| crystal | symmetry | system | theory | mean atomic volume [Å³ per atom] | measured |
|---|---|---|---|---|---|
| La3TaO7 | C2221, No. 20 | - | PET-OMAD-S (machine-learned potential) | 15.4 | - |
| InAlPAs | Pmm2, No. 25 | - | GGA-PBEsol | 24.0 | - |
| BaSe3 | P-421m, No. 113 | - | rev-vdW-DF2 | 29.1 | volume 28.15 Å³/atom (diffraction) |
| ZrVO4 | Pc, No. 7 | - | HISS | 10.5 | - |
| ordered Mg0.5Zn0.5Sc | P4mm, No. 99 | - | r2SCAN+SOC | 21.1 | - |
| Fe2Zn2OSe3 | C222, No. 21 | - | HISS | 19.9 | - |
| NbRu2 | Fd-3m, No. 227 | - | optB86b-vdW | 15.4 | - |
| Zn2SeTe | R3m | - | Stillinger-Weber (force field) | 25.6 | - |
| KScHf2O6 | Imm2, No. 44 | - | r2SCAN-L | 12.7 | - |
| HgI | I4/mmm | - | HSE06+D3 | 37.3 | volume 35.39 Å³/atom (diffraction) |
| HfTiZnIn | P4mm, No. 99 | +1.2% biaxial strain parallel to (001) | DFT-LDA | 17.4 | - |
| CsZnSb | P63/mmc, No. 194 | - | GGA-PBEsol | 35.2 | - |